Simulation summary

γ''-FeN, 6 GPa; LDA (remark: doubtful); computed band gap: 0.0 eV
CdZn3O4 (Amm2); PBEsol; computed band gap: 0.3 eV; vs lab value: CdZn3O4 (alloy, P63mc): band gap = 2.46 eV (film, near-band-edge luminescence)
orthorhombic PbHg2ZnTe4 (#25), (001)-plane biaxial strain: +1%, cell clamped out of plane; HSE06; computed band gap: 0.7 eV
Sb6STe8, isolated sheet, biaxial in-plane strain ε = +1.6%; PBEsol; computed band gap: 0.4 eV
HfTiO4 (Pc); GW (G₀W₀@PBEsol); computed band gap: 4.7 eV; vs lab value: HfTiO4 (orthorhombic, Pbcn): optical gap = 3.42 eV (film, annealed, indirect allowed transition, XPS Hf:Ti 0.38:0.62, optical absorption)
monoclinic IrCo5 (#12); LDA; computed band gap: 0.0 eV
trigonal Cd6S2Se3Te (#157), -1.2% uniaxial deformation along [0001]; LDA; computed band gap: 0.6 eV
rock-salt YSe, (001) biaxial strain, ε = -2%; r²SCAN+rVV10; computed band gap: 0.0 eV; vs lab value: unstrained YSe (Fm-3m): band gap = 0 eV (a metal, no gap)
trigonal YAl3In2N6 (#156), lattice parameters set to YAl3Ga2N6 values; PBE; computed band gap: 1.1 eV
orthorhombic AuAgGa4 (#31); LDA; computed band gap: 0.0 eV
orthorhombic Cu2MnSnS4 (#42); r2SCAN; computed band gap: 0.3 eV; vs lab value: Cu2MnSnS4 (stannite, I-42m): band gap = 1.59 eV (direct)
orthorhombic HfZr3N4 (#65), under +3.38% shear between [100] and [001]; optB88-vdW; computed band gap: 0.0 eV
tetragonal In2GaSbAs4 (#82); rev-vdW-DF2; computed band gap: 0.0 eV
W2MoTe2SSe3, isolated sheet, biaxial in-plane strain ε = -0.75%; PBE; computed band gap: 1.4 eV
orthorhombic Ni3Zn3GaSb (#38), (001) biaxial strain, ε = -1.2%; LAK; computed band gap: 0.0 eV
In4Se3S (P-6m2); HSE06@PBE; computed band gap: 1.0 eV
MgCdZn2S4 (P3m1), +0.75% biaxial strain in the (0001) plane; WC; computed band gap: 1.7 eV
monoclinic BiSbS3 (#8); HSE06@PBE; computed band gap: 1.0 eV
willemite-II Si3N4 (#220); revPBE; computed band gap: 4.2 eV; vs lab value: Si3N4 (γ, spinel, Fd-3m): band gap = 5.05 eV
hexagonal ZrNiAl (#189), (11-20) biaxial strain, ε = +1%; PBE; computed band gap: 0.0 eV
Ta2O5 (Cmmm); HSE06@PBE; computed band gap: 4.0 eV; vs lab value: Ta2O5 (phase not stated): band gap = 4.0 eV (n-type)
LaAlO3 (P3m1), on the lattice of LaScO3; LDA; computed band gap: 2.1 eV; vs lab value: unstrained LaAlO3 (R-3c): band gap = 5.6 eV (single crystal, optical measurement)
monoclinic WMoTe4 (#8), 3 GPa; HSE06@PBE; computed band gap: 0.9 eV
GeSSe, isolated sheet, in-plane uniaxial ε = +2.4%, ⊥ shortest lattice translation, other dimensions kept constant; HSE06; computed band gap: 0.7 eV